Calculated properties

Bi2S3 [R-3m] by HSE06 hybrid DFT → calculated band gap 1.14 eV; vs experiment: Bi2S3 (Pnma): band gap = 1.3 eV (298 K)
BiMg₃Al₅Te₉ [P1] by HSE06 hybrid DFT → calculated band gap 2.34 eV
VS (vanadium monosulfide) [P2/m] by HSE06 hybrid DFT → calculated band gap 0.00 eV
In₃Ir(BO₃)₄ [P1̄] by HSE06 hybrid DFT → calculated band gap 3.42 eV
WTe₂ (tungsten ditelluride) [Pnma] by HSE06 hybrid DFT → calculated band gap 0.00 eV; vs experiment: WTe2 (1T' monolayer, Pmn21): band gap = 0.06 eV (monolayer, film, ARPES)
PdTi3Sn12O32 [Fmmm] by r²SCANh → calculated band gap 2.90 eV
BaGaAlSe₄ [I222] by HSEsol → calculated band gap 3.36 eV
Cs₃BiO₃ [I4̄3m] by HSE06 hybrid DFT → calculated band gap 3.85 eV
Li₂ZnGeSe₄ [I4̄], start: r²SCAN by GW (G0W0@r²SCAN) → calculated band gap 3.45 eV; vs experiment: Li2ZnGeSe4 (monoclinic, Pc): band gap = 2.5 eV (approximate value)
Be₃AsN [Pm3̄m] by r2SCAN meta-GGA → calculated band gap 1.19 eV
YIn₇O₁₂ [R3] by HSE06 hybrid DFT → calculated band gap 3.10 eV
V₂SiC [P6₃/mmc] by HSE06 hybrid DFT → calculated band gap 0.00 eV
TlNbO3 [P4mm] by r2SCAN meta-GGA → calculated band gap 1.93 eV
Lu₂BiInS₆ [C2/m] by HSE06 hybrid DFT → calculated band gap 2.50 eV
Bi2GeS4 [R-3m] by HSE06 hybrid DFT → calculated band gap 1.22 eV
CaBeO₂ [I4̄2d] by r²SCANh → calculated band gap 6.45 eV
K₃Cu₃Sb₂ [R3̄m] by HSE06 hybrid DFT → calculated band gap 1.82 eV
Ti₃Nb₂N₆ [Cmmm] by r2SCAN meta-GGA → calculated band gap 0.00 eV
Sc₁₅CmO₂₄ [R3̄] by HSE06 hybrid DFT → calculated band gap 4.52 eV
Bi2Ge2O7 [Fd-3m] by HSE06 hybrid DFT → calculated band gap 3.77 eV
K₁₅Sc₇Ir₈O₃₀ [C2/m], start: r²SCAN by GW (G0W0@r²SCAN) → calculated band gap 3.86 eV
LiMg₄Zn₂AlTe₈ [I4̄m2] by HSE06 hybrid DFT → calculated band gap 1.97 eV
BaSrGaTaO₆ [F4̄3m] by HSE06 hybrid DFT → calculated band gap 5.55 eV
Ba2Be2HfO6 [R-3m] by HSE06 hybrid DFT → calculated band gap 6.31 eV
Fe₅Ga₂Sb₂ [P4₂/m] by r2SCAN meta-GGA → calculated band gap 0.00 eV
Sc₃Hf₂Pt₂Cu₃Sn₅ [C2] by HSE06 hybrid DFT → calculated band gap 0.18 eV
SrSi4O9 [P21] by an optimally tuned hybrid with spin-orbit coupling → calculated band gap 8.69 eV
AlSiC₂ [P3̄m1] by r2SCAN meta-GGA → calculated band gap 0.98 eV
cubic praseodymium aluminate by r2SCAN meta-GGA (remark: 4f levels left out) → calculated band gap 3.40 eV
N₂O₄ (dinitrogen tetroxide) [P2₁/c] by HSE06 hybrid DFT → calculated band gap 4.21 eV
Mg₂SnI₆ [R3m] by HSE06 hybrid DFT → calculated band gap 2.99 eV
Y2Zr6N9 [P-31m] by r2SCAN meta-GGA → calculated band gap 0.00 eV